TlAuP2 (R3m) by r2SCAN+rVV10 → electronic density of states near the Fermi level (within about 0.4 eV) 0.542 states/eV per atom
Nb2Ti2C3N (I4/mmm) by PBE (remark: doubtful: it includes the strain energy of another functional's geometry) → TiNbN2–TiNbC2 mixing energy (P4/mmm endmembers as reference) -38.63 meV/atom
Mo2WTa (110) surface (Fm-3m), 6.7 Å thick film by PET-OMat-S (machine-learned potential) → surface energy 2.91 J m-2
Ni3Pt2Co3 (P-4m2), Cu at the Ni position (next to 4 Co, 4 Ni and 4 Pt), 16.7% Cu doping, +0.8% biaxial strain in the (001) plane by PBEsol → electronic density of states near the Fermi level (within about 0.4 eV) 1.193 states/eV per atom, spin polarization near E_F -50.31 %, net spin magnetization integrated over the cell 14.56 μ_B, largest single-site spin moment (m_max) 1.757 μ_B
Pb4Pt (001) surface (Ccce), 13.4 Å thick film by PBEsol → electron work function 3.93 eV
CrTiHfN3 (I4mm), (110) surface, 8.6 Å film by PBEsol → electronic density of states near the Fermi level (within about 0.2 eV) 0.253 states/eV per atom, spin polarization near E_F -18.80 %, largest single-site spin moment (m_max) 2.590 μ_B
delafossite AgInO2 (R-3m), (11-20) surface, 8.2 Å film by PBEsol → IP 5.08 eV
NiAg2Al3 (P4/mmm), (110) surface, 4.2 Å film by PBE (remark: doubtful) → electronic density of states near the Fermi level (within about 0.2 eV) 0.314 states/eV per atom
rhombohedral Al4C3 (R-3m), P at the C position (5-fold site), +1.5% (0001) epitaxial strain, dopant fraction 1/12 by SevenNet-0 (machine-learned potential) → substitution energy E_sub -0.14 eV
Bi2Ca (001) surface (Cmcm), 4.5 Å thick film by r2SCAN+D3(BJ) (remark: doubtful: it includes the strain energy of another functional's geometry) → surface energy 0.62 J m-2
Bi2GaScO6 (R3) by PBEsol → theoretical band gap 2.96 eV
beta-MgCl2 by PBE+D4 → cell volume per atom 22.2 Å³/atom [lab value: volume 22.68 Å³/atom (diffraction)]